DFT results

At the r2SCAN level, SiC (silicon carbide) (Imm2) (at a pressure of 5 GPa) (remark: without LO-TO splitting) shows a top optical phonon of 929 cm-1. Measurements on SiC (3-layer polytype, F-43m) at ambient pressure find a highest zone-centre phonon of 795 cm⁻¹ (Raman).
According to Hartree-Fock, KLiO (Cmce) (remark: without LO-TO splitting) has a top optical phonon of 681 cm-1.
According to r2SCAN, AlAs (aluminum arsenide) (P4_2/mnm) (remark: without LO-TO splitting) has a top optical phonon of 379 cm-1. Measurements on AlAs (zinc blende, F-43m) find a highest zone-centre phonon of 363 cm⁻¹ (Raman).
At the WC level, LiTl2AlF6 (Fm-3m) (remark: without LO-TO splitting) shows a top optical phonon of 533 cm-1.
According to PBEsol, BaPt2Al2 (I4/mmm) (remark: without LO-TO splitting) has a top optical phonon of 297 cm-1.
According to r²SCAN+rVV10, HfTe2 (hafnium ditelluride) (P6_3mc) (remark: without LO-TO splitting) has a top optical phonon of 188 cm-1.
At the SevenNet-l3i5 (machine-learned potential) level, tetragonal Heusler Rh2FeSb (remark: without LO-TO splitting) shows a top optical phonon of 171 cm-1.
At the PBEsol level, Mg2GeSiN4 (I-4) (remark: without LO-TO splitting) shows a top optical phonon of 807 cm-1.
According to PBEsol, KSeO2F (potassium fluoroselenite) (P2_1/m) (under uniaxial strain of +1.6% in the [100] direction, other dimensions fixed) (remark: without LO-TO splitting) has a top optical phonon of 879 cm-1.
According to PET-MAD-S 1.6 (machine-learned potential), CaAu2InS4 (I-42m) (remark: without LO-TO splitting) has a top optical phonon of 314 cm-1.
At the HSE06 level, Ti2Se (P63/mmc) (remark: without LO-TO splitting) shows a top optical phonon of 348 cm-1.
According to HSE06, Ga5AlP2As4 (R3) (remark: without LO-TO splitting) has a top optical phonon of 411 cm-1.
According to PET-OMat-S (machine-learned potential), Pb2HfZrO6 (P1) (at a pressure of 3 GPa) (remark: without LO-TO splitting) has a top optical phonon of 773 cm-1.
At the PBEsol level, TiCu3 (Pmmn) (remark: without LO-TO splitting) shows a top optical phonon of 278 cm-1.
According to r2SCAN, BeCd2S3 (Cmc2_1) (remark: without LO-TO splitting) has a top optical phonon of 525 cm-1.
At the HSE06 level, Hf3Ru2Au (P4/mmm) (remark: without LO-TO splitting) shows a top optical phonon of 210 cm-1.
At the HSE06 level, ordered In0.5Al0.5Sb (R3m) (uniaxial strain ∥ [11-20]: -0.8%) (remark: without LO-TO splitting) shows a top optical phonon of 323 cm-1.
According to r2SCAN, Al3B2As5 (Imm2) (remark: without LO-TO splitting) has a top optical phonon of 595 cm-1.
At the PET-OMat-S (machine-learned potential) level, MoGe2C3 (P3m1) (remark: without LO-TO splitting) shows a top optical phonon of 669 cm-1.
According to PET-OMat-S+D3(BJ) (machine-learned potential), AgCd2InSe2S2 (Fmm2) (remark: without LO-TO splitting) has a top optical phonon of 295 cm-1.
At the PBEsol level, Ti4AuZnC2 (P-6m2) (remark: without LO-TO splitting) shows a top optical phonon of 645 cm-1.
At the PET-OMat-S (machine-learned potential) level, TiZrV2N4 (P3m1) (remark: without LO-TO splitting) shows a top optical phonon of 728 cm-1.
At the CHGNet 0.3.0+D3(BJ) (machine-learned potential) level, rhombohedral arsenic telluride (uniaxial strain ∥ [0001]: -4.5%) (remark: without LO-TO splitting) shows a top optical phonon of 186 cm-1. Experiment gives unstrained As2Te3 (R-3m) a highest zone-centre phonon of 198.3 cm⁻¹ (powder, 295 K, Raman scattering).
At the HSE06 level, TaMoIr2 (I-4m2) (lattice parameters set to TaFeIr2 values) (remark: without LO-TO splitting) shows a top optical phonon of 220 cm-1.
At the PBEsol level, In2AlSb3 (C2221) (remark: without LO-TO splitting) shows a top optical phonon of 303 cm-1.
At the r2SCAN level, wurtzite cadmium telluride (P6_3mc) (at a pressure of 8 GPa) (remark: without LO-TO splitting) shows a top optical phonon of 183 cm-1. As measured, CdTe (F-43m) at ambient pressure has a highest zone-centre phonon of 141 cm⁻¹ (Raman scattering).
According to PBEsol, Ra2ZnSeO6 (Fm-3m) (remark: without LO-TO splitting) has a top optical phonon of 566 cm-1.
At the PBEsol level, Ta2O5 (tantalum pentoxide) (Cmmm) (remark: without LO-TO splitting) shows a top optical phonon of 855 cm-1.
At the PBEsol level, FrTl2NbS4 (I-42m) (uniaxial strain ∥ [110]: -1.6%) (remark: without LO-TO splitting) shows a top optical phonon of 420 cm-1.
According to BLYP, GaB3As3Bi (P3m1) (remark: without LO-TO splitting) has a top optical phonon of 595 cm-1.
At the PBEsol level, LaAuZnAl2 (I-4m2) (remark: without LO-TO splitting) shows a top optical phonon of 357 cm-1.
At the PET-MAD-S 1.6 (machine-learned potential) level, ordered Ge0.4Si0.6 (R3m) (remark: without LO-TO splitting) shows a top optical phonon of 490 cm-1.